Q: What does r2SCAN give for SrCu2Te2 (I4/mmm)?
A: The conduction-band effective mass is 0.24 m0.

Task: estimate the HISS result for Li2AgSn (F-43m).
Answer: near-Fermi-level density of states (DOS, window half-width ≈ 0.2 eV) 0.231 states/eV per atom and average v_F 11.81 10⁵ m/s

Q: What does PET-OMat-S (machine-learned potential) give for SrMgLa2 (Pmm2) (remark: without LO-TO splitting)?
A: The highest optical phonon frequency at Γ is 160 cm^-1.

Q: What does r2SCAN give for KCdSbCl6 (P312) (-2% biaxial strain in the (0001) plane)?
A: The mean atomic volume is 30.8 Å3/atom.

Q: What does DD-r2SCANH give for CdI2-type SnSe2 ([11-20], [1-100] shear strain component = +1.5%)?
A: The theoretical direct band gap is 2.111 eV.
Experiment gives unstrained SnSe2 (P-3m1) a smallest direct gap of 1.62 eV (optical measurement).

Task: estimate the LDA result for Y3Hg2Ga (P4/mmm) (on the lattice of Y3Au2Ga).
Answer: theoretical bandgap 0.00 eV

Q: What does r2SCAN give for LaCeIr2Ga6 (Amm2) ((001) in-plane biaxial strain of +1%)?
A: The theoretical bandgap is 0.00 eV.

Task: estimate the r2SCAN+D3(BJ) result for ZrSn2S2Se4 (P3m1) (+2.4% uniaxial strain parallel to [0001]) (remark: without LO-TO splitting).
Answer: highest optical phonon frequency at Γ 325 cm^-1

Task: estimate the LDA result for IrRu2 (Immm).
Answer: near-Fermi-level density of states (DOS, window half-width ≈ 0.2 eV) 0.950 states/eV per atom and average v_F 5.731 10⁵ m/s

Task: estimate the r2SCAN result for SiO2 (P21/c) ((100) in-plane biaxial strain of -1.5%) (remark: doubtful: the cells may differ in a second way, such as a distortion that only some of them made, so their differences needn't come from the stated change).
Answer: mean in-plane stress (negative in compression) 0.134 GPa

Q: What does HSE06 give for Rb2Se (Fdd2) (in the unit cell of Cs2Se)?
A: The theoretical direct band gap is 2.278 eV.

Task: estimate the LDA result for Ti2SiC (P4/mmm) (+1% uniaxial strain parallel to [100]).
Answer: near-Fermi-level density of states (DOS, window half-width ≈ 0.2 eV) 0.209 states/eV per atom, average v_F 3.291 10⁵ m/s, elastic strain energy 0.901 meV/atom and σ (uniaxial, tension positive) 2.234 GPa

Task: estimate the r2SCAN result for LiCu2VSe2S2 (P2) (remark: doubtful).
Answer: conduction-band effective mass 2.83 m0

Q: What does HSE06 give for SrGaP (P4/nmm)?
A: The mean atomic volume is 27.4 Å3/atom.

Q: What does r2SCAN give for MoNbO4 (P-421m)?
A: The calculated density is 6.137 g/cc, the mean nearest-neighbour (NN) spacing is 1.988 angstrom, the unit cell dimension a is 4.889 angstrom, the lattice constant c is 5.725 angstrom and the average distance from the Nb site to its 6 nearest neighbors is 2.056 angstrom.

Q: What does DSH give for TaIrSi (F-43m) (-4.5% uniaxial strain parallel to [111])?
A: The theoretical direct band gap is 1.678 eV.